formula & space group & case & functional & volume [Å³ per atom] & experimental value \\
\hline
cubic double perovskite Ba2YNbO6 & - & -0.75% isotropic strain within the (110) plane & DFT-PBEsol & 15 & unstrained Ba2YNbO6 (Fm-3m): volume 14.99 Å³/atom (diffraction) \\
KCuO & F-43m & - & DFT-r2SCAN & 16 & KCuO (I-4m2): volume 19.82 Å³/atom (diffraction) \\
FeCoPtNi & Pmmm & -0.75% isotropic strain within the (001) plane & DFT-PBE & 12 & - \\
Ba2BiNbO6 & P4/mmm & - & PET-OMat-S (machine-learned potential) & 16 & - \\
VCr3Si4 & R3 & +1.6% biaxial strain in the (0001) plane & PET-OMat-S (machine-learned potential) & 13 & - \\
ZrTaNb2N4 & Pmm2 & +1.2% isotropic strain within the (001) plane & SevenNet-l3i5 (machine-learned potential) & 11 & - \\
RuRhAl2 & P4/mmm & - & DFT-PBE & 14 & - \\
Si3Ge2Sn & P3m1 & - & DFT-PBEsol & 23 & - \\
Ba2ZrTiO6 & Fm-3m & - & rigid-ion Morse (force field) & 14 & - \\
zinc-blende SiC & - & uniaxially strained by +1% along [110] & PET-MAD-S 1.6 (machine-learned potential) & 10 & unstrained SiC (F-43m): volume 10.35 Å³/atom (diffraction) \\
Mg2CdHg3O6 & R3 & - & CHGNet 0.3.0 (machine-learned potential) & 16 & - \\
TiO2 & Fd-3m & - & PET-OMat-S+D3(BJ) (machine-learned potential) & 25 & TiO2 (P42/mnm): volume 10.39 Å³/atom (300 K, diffraction) \\
CoNi3Si8 & C2/m & +1.5% isotropic strain within the (010) plane & DFT-PBE & 13 & - \\
24R-ZnS & - & +3% isotropic strain within the (11-20) plane & Stillinger-Weber (force field) & 20 & unstrained ZnS (10-layer polytype, P63mc): volume 19.76 Å³/atom (diffraction) \\
Sr2TiSnO6 & P4/mmm & - & DFT-PBE & 13 & - \\
HfReS2Se2 & P3m1 & +1.5% isotropic strain within the (0001) plane & PBE+D3(BJ) & 21 & - \\